DFT results

* Ba2SbVO6 in P4/mmm: r²SCAN D(E) averaged from about 0.4 eV below to about 0.4 eV above E_F 0.261 states/eV per atom, degree of spin polarisation around E_F 82.26 %, maximum local spin moment 1.272 μB
* Na₅AuO₂S in P4/mmm: PBE0@PBE calculated widest band gap in the vicinity of the Fermi level 3.999 eV, calculated electronic gap between occupied and empty levels 3.999 eV
* MoPt2-type VPt2 in Immm, (001) surface, 8.4 Å film: GGA-PBE γ_surf 2.19 J m-2
* WMo₃S₆Se₂ in P3m1, neutral tungsten-on-molybdenum antisite defect (W(Mo)) (site 2 of 3), periodic cell with 36 atoms: GFN1-xTB (tight binding) (remark: doubtful: it relaxed to a cell whose proportions differ from the given one's by over 8%) calculated electronic gap between occupied and empty levels 0.039 eV
* rocksalt thorium monosulphide(110), thickness t = 6.0 Å: r2SCAN+SOC (remark: doubtful: it includes the strain energy of another functional's geometry) γ_surf 1.27 J m-2
* HfNi, thin (010)-oriented layer, ca. 15 Å thick, outermost hafnium exchanged for zirconium: GGA-PBE D(E) averaged from about 0.2 eV below to about 0.2 eV above E_F 0.735 states/eV per atom
* Sb2Se3 in Pnma, sheet, 3 layers: PBE+D3(BJ) hole effective mass (harmonic mean over directions) 0.374 m₀
* alpha-disodium molybdate, neutral sodium vacancy (V(Na)), periodic cell with 28 atoms: GGA-PBEsol net μ_spin per cell 0.999 μB, maximum local spin moment 0.093 μB
* Mn₂FeCo in P4mm: GGA-PBE D(E) averaged from about 0.4 eV below to about 0.4 eV above E_F 1.043 states/eV per atom, degree of spin polarisation around E_F 37.81 %, polycrystalline shear modulus in the Voigt-Reuss-Hill approximation 99.14 GPa, E_Hill 251.7 GPa, c11 268.1 GPa, c12 132.6 GPa
* cuprite red copper oxide(111), thickness t = 7.4 Å: GGA-PBEsol VBM depth below vacuum 4.89 eV [measured: ionisation energy = 5.54 eV (cuprite, simple cubic, (111) face, 300 K, photoemission with 6 eV laser light)]
* Ga₆N₅As in P3m1, neutral nitrogen vacancy (V(N)) (site 4 of 5), periodic cell with 36 atoms: GGA-PBEsol average outward breathing displacement of the defect's nearest neighbours -0.092 Å, maximum atomic displacement in the host lattice 0.184 Å
* CoCu(112̄0) in R3̄m, thickness t = 8.6 Å: GGA-PBEsol γ_surf 2.34 J m-2